First-principles data

zinc-blende InSb in F-43m; PET-OMAD-S (machine-learned potential); enthalpy of formation: -0.08 eV per atom; vs observed: formation enthalpy -30.5 kJ/mol, or -0.158 eV/atom
Heusler LuPd2Sn; PET-OMAD-S (machine-learned potential); longitudinal sound velocity vl (polycrystalline): 3.738 km s⁻¹; aggregate shear-wave velocity VS: 1.640 km s⁻¹; θD from the mean sound velocity: 209.8 K; vs observed: Debye temperature 246 K (cubic L21 Heusler, ceramic, calorimetric, relaxation calorimetry)
AuIn2 in Fm-3m, -2% biaxial strain in the (001) plane; PBEsol+D3(BJ) (remark: doubtful); E(ε) − E(0): 5.253 meV per atom
Al3BP4 in P-43m; GGA-PBEsol; longitudinal sound velocity vl (polycrystalline): 8.446 km s⁻¹; aggregate shear-wave velocity VS: 4.823 km s⁻¹; θD from the mean sound velocity: 608.9 K
L12 PdCu3 in Pm-3m, biaxial ε∥ = +0.8%, (001) plane; CHGNet 0.3.0 (machine-learned potential) (remark: without LO-TO splitting); highest-frequency Γ mode without LO–TO splitting: 190 1/cm
TiHfCN in P4/mmm; r²SCAN; ρ0λ averaged over transport directions: 10.27 10⁻¹⁶ Ω m²; in-plane ρλ product: 10.50 10⁻¹⁶ Ω m²; ρλ product along [001]: 9.828 10⁻¹⁶ Ω m²; Poisson's ratio (Voigt–Reuss–Hill average): 0.199; longitudinal sound velocity vl (polycrystalline): 7.523 km s⁻¹; aggregate shear-wave velocity VS: 4.612 km s⁻¹; vs observed: TiHfCN (alloy, Fm-3m): Poisson's ratio 0.21 (sound velocity)
cubic Laves phase LaAl2 in Fd-3m; r²SCAN; intrinsic resistivity at 300 K: 51.0 μΩ·cm
HfSiS4 in I41/amd; MACE-MPA-0 (machine-learned potential); isotropic shear modulus μ (Hill approximation): 30.10 GPa; E_VRH: 80.26 GPa; elastic stiffness c11: 112.4 GPa; elastic stiffness c12: 37.72 GPa; elastic stiffness c13: 71.79 GPa; elastic stiffness c33: 182.3 GPa